DFT results

germanium dioxide (GeO₂) in Fddd; DFT-HSE06; calculated direct band gap: 5.36 eV; calculated fundamental gap including spin–orbit effects: 5.36 eV [measured: GeO2 (rutile, P42/mnm): band gap 4.68 eV (10 K, optical absorption), band gap 4.68 eV]
KBiHgF₆ in P3̄1c; DFT-r2SCAN; Hg 5d PDOS per atom integrated over occupied states: 9.9; mean energy of the filled mercury 5d states measured from the valence band edge: -4.07 eV; F 2p PDOS per atom integrated over occupied states: 5.7; mean energy of the filled fluorine 2p states measured from the valence band edge: -2.54 eV